First-principles data

hybrid DFT (HSE06) gives KInC2O6 (R-3, No. 148) (remark: doubtful: it includes the strain energy of another functional's geometry) a formation energy from the elements of -1.69 eV atom⁻¹.

PET-OMat-S (machine-learned potential) predicts that Al3Sc2In2N7 (I4/mmm, No. 139) has a lowest ω_opt(Γ) (< 0 if imaginary) of -168.7 cm^-1.

DFT (LDA) predicts that MgPt2 (Fd-3m) has a formation energy from the elements of -0.54 eV atom⁻¹.

HSE06+D3(BJ) predicts that C6H8N2O2 (P21/c, No. 14) (under an applied pressure of 8 GPa) has a lowest ω_opt(Γ) (< 0 if imaginary) of 84.67 cm^-1.

DFT (r2SCAN) gives La2NiSe4 (Fmmm, No. 69) a formation energy from the elements of -1.68 eV atom⁻¹.

HLE17 gives C2H6Zn (P21/c) (at 2 GPa) an effective mass of electrons of 1.79 m_0.

mBEEF gives Ti2TaV3C4 (P-3m1) (at 12 GPa) an electronic density of states near the Fermi level (within about 0.2 eV) of 0.437 states/eV per atom, a spin polarization near EF of 17.60 % and a largest atomic spin magnetic moment of 1.033 μB.

DFT (PBEsol) predicts that Mn3Sn (P63/mmc, No. 194) (+2.4% shear, axes [0001] and [1-100]) has an electronic density of states near the Fermi level (within about 0.2 eV) of 1.047 states/eV per atom, a spin polarization near EF of 23.34 %, a largest atomic spin magnetic moment of 1.662 μB, a strain energy of 1.584 meV/atom and a τ of 1.501 GPa. As measured, unstrained Mn3Sn (P63/mmc) has an ordered moment of 3 μB (for Mn, by neutron diffraction).

rev-vdW-DF2 gives sodium tin bromide (NaSnBr3) (P1, No. 1) (Cm site ordering, fraction of unlike pairs = 14%) a total energy with respect to the Cmc21-ordered phase of -2.669 meV/atom.

DFT (LDA) gives Li4CdN2 (C2/m) (-1.2% biaxial strain in the (0001) plane) (remark: doubtful) an effective mass of electrons of 0.61 m_0.

DFT (PBEsol) predicts that VMnGaC (P-6m2, No. 187) has a lattice parameter a of 2.891 Å, a c lattice constant of 12.35 Å, a ρ_calc of 6.971 g cm⁻³ and a mean nearest-neighbor separation of 2.125 Å.

DFT (r2SCAN) predicts that KAuPSe3 (C2/m, No. 12) has a cell volume per atom of 27.7 Å³ per atom.

MACE-MPA-0 (machine-learned potential) gives ScTa2Ga4 (I4/mmm, No. 139) (in the unit cell of ScV2Ga4) a B0 of 241 GPa.

r2SCAN-L gives triuranium silicide (U3Si) (I4/mcm, No. 140) a formation energy from the elements of -0.25 eV atom⁻¹. Experimentally, it has a formation enthalpy of -22 kcal/mol (298 K).

DFT (LDA) predicts that hcp Fe (P63/mmc) (+1.2% shear strain between [11-20] and [1-100]) has an electronic density of states near the Fermi level (within about 0.2 eV) of 1.117 states/eV per atom, a mean magnitude of the group velocity on the Fermi surface of 3.857 10⁵ m/s, a strain energy of 0.807 meV/atom and a τ of 2.406 GPa.

DFT (PBEsol) predicts that Y8CoAg2 (C2/m) (+1.5% uniaxial strain along [001], other dimensions held) has a calculated energy gap of 0.00 eV.

PBEsol+U+SOC gives RbPrS2 (R-3m, No. 166) ((0001) in-plane biaxial strain of +1.5%) a net magnetization of 0.48 μ_B/atom.

DFT (PBEsol) gives CdFe3N4 (Pc, No. 7) an electronic density of states near the Fermi level (within about 0.4 eV) of 0.660 states/eV per atom.

r2SCAN+rVV10 predicts that C12H16CdN2S8 (C2/m, No. 12) (under biaxial strain of +1.6% in the (010) plane, other dimensions fixed) (remark: doubtful) has a hole eff. mass (directional harmonic avg.) of 2.993 m_0.

DFT (PBEsol) gives Sr2Te3 (P-1, No. 2) a polycrystalline shear modulus in the Voigt-Reuss-Hill approximation of 11.82 GPa, a VRH-averaged elastic modulus E of 31.22 GPa, a ν_VRH of 0.321, an aggregate compressional wave velocity VP of 2.950 km/s and a shear sound speed (polycrystalline) of 1.514 km/s.

DFT (r2SCAN) gives CaTiSeO6 (P-31c, No. 163) a formation energy from the elements of -2.25 eV atom⁻¹.

DFT (PBEsol) predicts that plutonium monosilicide (PuSi) (F-43m, No. 216) (remark: not the ground state) has a cell volume per atom of 31.7 Å³ per atom. As measured, PuSi (Pnma) has a volume of 21.85 Å³/atom (diffraction).

DFT (r2SCAN) predicts that NaBiSn2O6 (P4/mmm, No. 123) (remark: doubtful) has an effective mass of electrons of 0.42 m_0.

DFT (r2SCAN) gives BePbPSb (Cc, No. 9) (in the unit cell of BeSnPSb) an electronic density of states near the Fermi level (within about 0.2 eV) of 0.080 states/eV per atom, a polycrystalline shear modulus in the Voigt-Reuss-Hill approximation of 36.33 GPa, a VRH-averaged elastic modulus E of 92.57 GPa, a ν_VRH of 0.274, an aggregate compressional wave velocity VP of 4.246 km/s and a shear sound speed (polycrystalline) of 2.369 km/s.